At the Boltzmann equation in r2SCAN, with O's mass set to 64 level, SrGaAsO (space group P6₃mc) (temperature: 300, mass of: O, mass: 64.0) shows a mean lattice thermal conductivity at 300 K by the Boltzmann equation in r2SCAN, with one element's mass changed of 7.58 W/(m K), a lattice thermal conductivity in its best direction at 300 K by the Boltzmann equation in r2SCAN, with one element's mass changed of 9.30 W/(m K), a lattice thermal conductivity in its worst direction at 300 K by the Boltzmann equation in r2SCAN, with one element's mass changed of 4.15 W/(m K), a ratio of the best direction's lattice thermal conductivity to the worst's at 300 K by the Boltzmann equation in r2SCAN, with one element's mass changed of 2.24, a mean lattice thermal conductivity with one isotope of each element at 300 K by the Boltzmann equation in r2SCAN, with one element's mass changed of 7.63 W/(m K) and a mean width of the phonons, as a share of their frequency, at 300 K by the Boltzmann equation in r2SCAN, with one element's mass changed of 0.88 %.

According to HSE06, SrCuScTe3 (space group Cmcm) has a theoretical band gap of 0.97 eV.

According to r2SCAN, a Ca₂RuGa₃(101̄0) slab (space group P6₃/mmc) has a work function of 2.66 eV.

At the r2SCAN level, GdRhTe (space group F-43m) shows a share of the positive part of the expansion at 300 K that modes with a negative Grüneisen parameter cancel, by r2SCAN of 0.00 % and a mean linear thermal expansion at 300 K in the full quasi-harmonic approximation by r2SCAN of 12.5 10⁻⁶/K.

According to r2SCAN, a Ba₃Sr₄O₇(010) slab (space group Immm) has a surface energy of 0.50 J/m².

According to r2SCAN, chalcopyrite cadmium tin phosphide has a lattice thermal conductivity along a at 300 K by the Boltzmann equation in r2SCAN of 16.98 W/(m K), a lattice thermal conductivity along b at 300 K by the Boltzmann equation in r2SCAN of 16.98 W/(m K), a lattice thermal conductivity along c at 300 K by the Boltzmann equation in r2SCAN of 17.71 W/(m K), a free path beyond which half of the heat is carried at 300 K by the Boltzmann equation in r2SCAN of 334.2 nm, a mean lattice thermal conductivity with one isotope of each element at 300 K by the Boltzmann equation in r2SCAN of 17.98 W/(m K) and a share of the heat-carrying phonons' scattering that is by four-phonon collisions at 300 K by the Boltzmann equation in r2SCAN of 16.1 %. In experiments on CdSnP2 (I-42d), the thermal conductivity is 14 W/(m K) (chalcopyrite, 300 K).

At the r2SCAN level, the (110) surface of ScTiGe4 (space group Amm2) shows a surface energy of 1.21 J/m².

According to r2SCAN, strontium digermanide (space group Pnma) has a volume of 27.0 Å³ per atom. Experimentally, SrGe2 (P-3m1) has a volume of 25.11 Å³/atom (diffraction).

At the r2SCAN level, Ag₃SbO₄ (space group P4₁22) shows a net moment of 0.00 μB per atom.

According to r2SCAN, Ti(CO3)2 (space group P21/c) has a shear modulus of 27 GPa and a Young's modulus of 65 GPa.

At the r2SCAN+rVV10 level, the (010) surface of MgZn3O4 (space group Cm) shows a surface energy of 1.43 J/m².

At the r2SCAN level, Pr6Ga11NbO28 (space group C2) (remark: 4f moments left out) shows a net moment of 0.00 μB per atom.

According to r2SCAN, Cu₂ZnIn₂S₅ (space group Cm) has a lattice thermal conductivity in its best direction at 300 K by the Boltzmann equation in r2SCAN of 8.69 W/(m K) and a rise in the lattice thermal conductivity in r2SCAN at 300 K with one isotope of each element of 0.5 %.

According to PBE0, Ca₂Hf₇O₁₆ (space group R3̄) has a theoretical least direct gap of 6.77 eV, a theoretical band gap with spin-orbit coupling of 6.74 eV, a density of 8.63 g/cm³ and an energy above competing phases of 0 meV/atom. Measurements on it find a density of 8.346 g/cm³ (powder).

At the r2SCANh level, MgZnSnO4 (space group Imma) shows a theoretical band gap of 3.78 eV.

According to r2SCAN, Fe₁₃Ge₃ (space group Pm3̄m) has a largest atomic moment of 2.89 μB, a magnetisation of 2.02 T, a size of the spin polarisation at Fermi level of 48 % and a lead of parallel spins over the best other order of 101 meV per magnetic atom.

At the r2SCAN level, the (331) surface of CdZn3S4 (space group P-43m) (remark: may be polar) shows a surface energy of 0.68 J/m².

At the r2SCAN level, SiN₂ (space group Pa3̄) shows an energy of formation of -0.63 eV per atom.

At the r2SCAN level, K2Ca2Si2O7 (space group C2/m) shows a net moment of 0.00 μB per atom.

At the r2SCAN level, Ga₂Ti₂O₇ (space group P1̄) shows a bulk modulus of 208 GPa.

According to r2SCAN, CaGeTe₂ (space group Pm) has a shear modulus of 18 GPa and a Young's modulus of 46 GPa.

According to HSE06+D3, Bi₂GeS₄ (space group R3̄m) has a theoretical band gap of 1.04 eV.

According to r2SCAN+rVV10, a ZnAlON(010) slab (space group Pca2₁) has a surface energy of 1.33 J/m².

According to DD-r2SCANH, Ti₈O₁₃ (space group R3̄) has an excess of the least direct gap over the band gap by DD-r2SCANH of 0.12 eV.